First-principles data

Sn3Te2Se (#155) / PET-OMat-S (machine-learned potential) / cell volume per atom: 31.5 Å³/atom
caesium hexafluoronickelate(IV) (#225) / HSE06 hybrid DFT / calculated bandgap energy: 4.01 eV
RuNb3C2N2 (#156) / r2SCAN+rVV10 / DOS within ~0.2 eV of E_F: 0.433 states/eV per atom
Mg3LuTi2N3O3 (C2/m) / HISS / DOS within ~0.4 eV of E_F: 0.157 states/eV per atom
Zr6CSn (#148) / SevenNet-0 (machine-learned potential) / cell volume per atom: 21.1 Å³/atom
Pt2CoPdNi4Si4 (#38) / r2SCAN meta-GGA / cell volume per atom: 12.2 Å³/atom
Fr2PtH4 (I4/mmm) / r2SCAN+rVV10 / calculated bandgap energy: 2.41 eV
ordered MgSi0.25Ge0.75P0.5As1.5 (#1), -1.5% [001] uniaxial strain / r2SCAN meta-GGA / longest As bond length in the first coordination shell: 2.621 Å / strain averaged over the two transverse directions: 0.499 %
Ca3SO6 (#148) / WC / average electron effective mass: 0.86 m₀
Ta2MoPt (#123) / r2SCAN+SOC / cell volume per atom: 16.6 Å³/atom
CdI2, sheet / HSE06@PBE / calculated minimum vertical band gap: 3.564 eV
Ca2Zn4AlGa3 (C222) / DFT (PBEsol) / lowest ω_opt(Γ) (< 0 if imaginary): 62.94 cm^-1
Au2GeSe3 (#44) / HSE06 hybrid DFT / calculated bandgap energy: 0.00 eV
TaPt2Se3Te3 (Cm), at 4 GPa / r2SCAN+D3(BJ) / cell volume per atom: 22.6 Å³/atom
cubic potassium hexabromotellurate(IV), under uniaxial strain of -3% in the [001] direction, other dimensions fixed / HSE06 hybrid DFT / average electron effective mass: 0.38 m₀
CoPtNi3Al5 (#99), ordered P4mm structure with 9% unlike-atom pairs / r2SCAN meta-GGA / net spin moment: 0.07 Bohr magnetons per atom
Rh3P2 (#115) / HSE06 hybrid DFT / formation energy: -0.94 eV atom⁻¹
tetraiodomethane (#121) / GW (G0W0@HSE06) / photon energy at which the absorption coefficient reaches 10 μm⁻¹: 4.239 eV / reflectivity R(λ = 589 nm): 12.06 % / real refractive index (589 nm): 2.064 / extinction coefficient k at 589 nm: 0.000 / real refractive index (193 nm): 2.416 / extinction coefficient k at 193 nm: 0.750
Al3N2As (#119), (001) in-plane biaxial strain of -1.5% / r2SCAN meta-GGA (remark: without LO-TO splitting) / maximum zone-center phonon frequency (no LO-TO splitting): 635 cm^-1
Fe4Ir (#87), (100) in-plane biaxial strain of -1.2% / DFT (PBEsol) / c-axis length: 2.801 Å / density: 11.86 g/cc / average nearest-neighbor distance: 2.435 Å / smallest first-neighbour distance of iridium: 2.523 Å / longest Ir bond length in the first coordination shell: 2.858 Å / relative change in the (100) interplanar spacing: 1.240 %
HfTaSi (P-62m), on the lattice of HfMoSi / r2SCAN+rVV10 / DOS within ~0.2 eV of E_F: 0.844 states/eV per atom
Au7Cu (#139) / BEEF-vdW / calculated bandgap energy: 0.00 eV
Mg2Mn3S2Te3 (#160) / r2SCAN meta-GGA / net spin moment: 1.50 Bohr magnetons per atom
molybdic oxide (#63) / HSE06 hybrid DFT / calculated bandgap energy: 1.10 eV [expt.: MoO3 (Pnma): optical gap = 3.05 eV (direct edge, optical spectra)]
PtNb2S6 (#12), (001) in-plane biaxial strain of +2.4% / vdW-DF-C09 / DOS within ~0.2 eV of E_F: 0.146 states/eV per atom
Cu8Sn3 (#12) / DFT (PBEsol) / lowest ω_opt(Γ) (< 0 if imaginary): 59.22 cm^-1
CoAu5 (#65) / EAM (force field) (remark: not the ground state) / incompressibility: 176 GPa
Co3Al3Si (#166) / r2SCAN meta-GGA / incompressibility: 173 GPa
C6H10O3 (P32), at 8 GPa / r2SCAN+D3(BJ) / relative change in volume ΔV/V_0: -23.25 %
MgTa2O6 (P42/mnm), +1.5% uniaxial strain along [110] / DD-RSH-CAM / calculated minimum vertical band gap: 5.438 eV [expt.: unstrained MgTa2O6 (P42/mnm): band gap = 4.28 eV (absorption edge in optical transmission)]
magnesium boronitride (#123), +1.5% [001] uniaxial strain / HSE06 hybrid DFT / cell volume per atom: 10.7 Å³/atom [expt.: unstrained Mg3BN3 (P63/mmc): volume = 12.46 Å³/atom (diffraction)]
triiron nitride (#182), ↑↑↓↓ / WC / largest local magnetic moment (spin contribution): 1.724 μB / energy referenced to the calculation started from parallel spins: 82.55 meV per Fe atom [expt.: Fe3N (P6322): ordered moment = 2 μB (powder, for Fe, SQUID magnetometry)]